First-principles data

Ti-Ag compound Ti$_3$Ag [Pm$\bar{3}$m]
functional: PBEsol
formation energy per atom: 0.06 eV/atom

O$_6$Si$_2$Sn [C222]
functional: PBE
remark: doubtful: it includes the strain energy of another functional's geometry
formation energy per atom: -2.29 eV/atom

Ga$_2$In$_4$S$_3$Se$_3$ [Cm]
functional: PBE+D3(BJ)
formation energy per atom: -0.51 eV/atom

TiSnSSe3 [Pm], sheet, 1 layer
functional: PBE+D3(BJ)
formation energy per atom: -0.64 eV/atom

ordered Sn$_{0.5}$Si$_{0.5}$O$_2$ [P2$_1$]
functional: PBE
formation energy per atom: -2.05 eV/atom

Na-Sn compound NaSn$_2$ [C2/m]
functional: MACE-MPA-0 (machine-learned potential)
formation energy per atom: -0.15 eV/atom
observed: formation enthalpy = -62.75 kJ/mol (298 K, acid solution calorimetry)

lead zirconium bromide PbZrBr$_6$ [P312], sheet, 1L nanosheet
functional: rev-vdW-DF2
formation energy per atom: -1.42 eV/atom

MnPtS$_2$Se$_2$, sheet
functional: LDA
remark: doubtful: it includes the strain energy of another functional's geometry
formation energy per atom: -0.34 eV/atom

FeCo2Pt [Pmmm]
functional: PBEsol
formation energy per atom: -0.03 eV/atom

ordered Sr$_{0.5}$Ca$_{0.5}$Cd [Fm$\bar{3}$m]
functional: PBE
formation energy per atom: -0.34 eV/atom

CuGeN$_4$Sc$_2$ [P$\bar{6}$m2]
functional: vdW-DF
remark: doubtful: it includes the strain energy of another functional's geometry
formation energy per atom: -0.63 eV/atom

BaBiPd$_2$Sb [Pmm2]
functional: SevenNet-0 (machine-learned potential)
formation energy per atom: -0.74 eV/atom

Sc2GeSiO7 [Cm]
functional: MACE-MPA-0+D3(BJ) (machine-learned potential)
formation energy per atom: -3.08 eV/atom

vulcanite CuTe [Pmmn], sheet, 1L nanosheet
functional: MACE-MPA-0 (machine-learned potential)
remark: doubtful: it includes the strain energy of another functional's geometry
formation energy per atom: -0.07 eV/atom

magnesium molybdenum oxide Mg$_2$Mo$_3$O$_8$ [P6$_3$mc]
functional: PBEsol
remark: doubtful: the cell's symmetry or starting geometry may have kept it from a lower structure
formation energy per atom: -2.30 eV/atom

c-BP
functional: r2SCAN
remark: doubtful: it includes the strain energy of another functional's geometry
formation energy per atom: -0.49 eV/atom
observed: formation enthalpy = -29 kcal/mol (cubic, 295 K, from violet phosphorus)

BCGeV [R3m], sheet, 1L nanosheet
functional: PBE+D3(BJ)
formation energy per atom: 0.20 eV/atom

Be$_3$SSe$_2$TeZn [Cm]
functional: MACE-MPA-0 (machine-learned potential)
formation energy per atom: -0.66 eV/atom

C$_2$Hf$_3$N$_2$Ti [P4mm]
functional: PBEsol
remark: doubtful: it includes the strain energy of another functional's geometry
formation energy per atom: -1.48 eV/atom

Pb5Se4Te [C2/m]
functional: PBEsol
formation energy per atom: -0.50 eV/atom

Ni-Ru-Al compound NiRu$_2$Al$_3$ [P$\bar{3}$m1]
functional: revPBE
remark: doubtful: it includes the strain energy of another functional's geometry
formation energy per atom: -0.69 eV/atom

Al2Ga2Te2SeS, sheet
functional: PET-OMAD-S+D3(BJ) (machine-learned potential)
formation energy per atom: -0.34 eV/atom

WSnSe4 [Imma]
functional: optB88-vdW
formation energy per atom: -0.28 eV/atom

CaC2-type C$_2$La
functional: PBEsol
formation energy per atom: -0.14 eV/atom
observed: formation enthalpy = -17 kcal/mol (298 K)

ordered Sn$_{0.5}$Ge$_{0.25}$Si$_{0.25}$ [R3m]
functional: PET-OMAD-S (machine-learned potential)
formation energy per atom: 0.09 eV/atom

titanium tantalum niobium oxide Ti$_2$TaNbO$_8$ [C222]
functional: MACE-MPA-0 (machine-learned potential)
formation energy per atom: -2.98 eV/atom

indium gallium aluminum arsenide InGaAlAs$_3$ [Pm]
functional: PBE+D3
remark: doubtful: it includes the strain energy of another functional's geometry
formation energy per atom: -0.34 eV/atom

copper aluminum tin oxide CuAlSnO$_4$ [Imma]
functional: SevenNet-0 (machine-learned potential)
formation energy per atom: -1.66 eV/atom

Mg-Zr-Ru-Ga compound MgZrRuGa [F$\bar{4}$3m]
functional: PET-OMAD-S (machine-learned potential)
formation energy per atom: -0.33 eV/atom

Hf$_3$S$_3$Se$_5$Ta [Pm]
functional: LDA
remark: doubtful: it includes the strain energy of another functional's geometry
formation energy per atom: -1.32 eV/atom

hafnium niobium selenide HfNbSe$_4$ [P2/m]
functional: LDA
remark: doubtful: it includes the strain energy of another functional's geometry
formation energy per atom: -1.06 eV/atom

barium tin germanide BaSnGe$_2$ [Cmcm]
functional: r2SCAN
formation energy per atom: -0.40 eV/atom